Computed values

Compound  Space group  Case  experiment  Functional  Remark  Result
CoIn2  P6222  at 7.5 GPa  -  DFT-HSE06  doubtful: it includes the strain energy of another functional's geometry  enthalpy relative to the Fddd phase 7.600 meV per atom
Ru-Co-Pt-Al compound Ru2CoPt4Al  P4/mmm  -  -  PET-OMat-S (machine-learned potential)  not the ground state  atomic volume 14.4 Å^3/atom
AlOCl (aluminium oxychloride)  -  2D sheet, on the lattice of VOCl  -  DFT-r2SCAN  -  ⟨dNN⟩ 2.065 Å; thickness t measured between outermost atomic centres 4.869 Å; average distance from the Al site to its 6 nearest neighbors 2.098 Å
ZnBiAsO5  P-1  on the lattice of MnBiAsO5  -  DFT-HSE06  -  computed band gap 4.68 eV
Nb-Co compound Nb4Co3  P6/mmm  -  -  DFT-HSE06  -  elastic stiffness coefficient c33 456.5 GPa; elastic stiffness coefficient c44 86.26 GPa; Poisson's ratio νH in the Hill approximation 0.274; aggregate compressional wave velocity VP 6.533 km s⁻¹; transverse wave speed cT in a polycrystalline solid 3.644 km s⁻¹; elastic Debye temperature θD 498.7 K
UPt2Ge2  P4/nmm  -  -  LDA+SOC  -  net magnetization 0.30 Bohr magnetons per atom
Ti-Ni-Cu compound Ti3Ni2Cu  P-3m1  -  -  SCAN+rVV10  doubtful: it includes the strain energy of another functional's geometry  heat of formation -0.32 eV atom⁻¹
Sr3PbSn2O9  P-3m1  -  -  DFT-HSE06  -  computed band gap 2.00 eV
TaS2  R-3m  at 1.5 GPa  TaS2 (Fmm2) at ambient pressure: volume 35.06 Å³/atom (diffraction)  rev-vdW-DF2  -  atomic volume 18.7 Å^3/atom
Co4Cu3  I4/mmm  -3% uniaxial strain along [100], other dimensions held  -  DFT-r2SCAN  -  net magnetization 0.99 Bohr magnetons per atom
Pd6NiBi  P4/mmm  -2% uniaxial strain along [001]  -  DFT-HSE06  -  net magnetization 0.28 Bohr magnetons per atom
Co-Ni compound Co3Ni4  C2/m  -  -  DFT-r2SCAN  -  net magnetization 1.20 Bohr magnetons per atom
Ti-Ir-Ni compound TiIr2Ni  I-4m2  -  -  SevenNet-0 (machine-learned potential)  -  bulk modulus B 232 GPa
cesium erbium selenide CsErSe2  R-3m  -  -  MACE-MPA-0 (machine-learned potential)  -  heat of formation -1.73 eV atom⁻¹
LuNb2Al4  I4/mmm  +3% biaxial strain in the (001) plane  -  DFT-PBEsol  -  atomic volume 18.5 Å^3/atom
Ca-Y-Li-Pb compound CaYLi2Pb2  P-3m1  -  -  DFT-PBEsol  -  softest optical mode frequency at q = 0 (negative if unstable) 66.24 cm^-1
MgY2Ag  Ima2  -  -  DFT-PBEsol  -  atomic volume 24.7 Å^3/atom
BeHgGe2N4  C222  -  -  PET-MAD-S 1.6 (machine-learned potential)  without LO-TO splitting  highest phonon wavenumber at q = 0 (without LO–TO splitting) 984 cm^-1
SbS  P-3m1  +1% biaxial strain in the (0001) plane  -  r2SCAN+D3(BJ)  -  strain energy 1.433 meV per atom; mean in-plane stress σ∥ (positive = tensile) 0.894 GPa
Cd4HgSe2Te3  R3m  -  -  DFT (LDA)  -  computed band gap 0.00 eV
Zr-Co compound ZrCo5  F-43m  -  -  AM05+SOC  -  computed band gap 0.00 eV
C18H12P4  P-1  -  -  HSE06+D3(BJ)  -  computed smallest valence-to-conduction band gap at the same k-point 1.252 eV
Zr6CBi  R-3  -  -  DFT-HSE06  -  heat of formation -0.42 eV atom⁻¹
SrRu2Ga5  Immm  +1.5% shear strain between [010] and [100]  -  DFT-r2SCAN  -  density of states within about 0.2 eV of the Fermi energy 0.502 states/eV per atom; strain energy 0.569 meV per atom; shear component of the stress tensor 0.651 GPa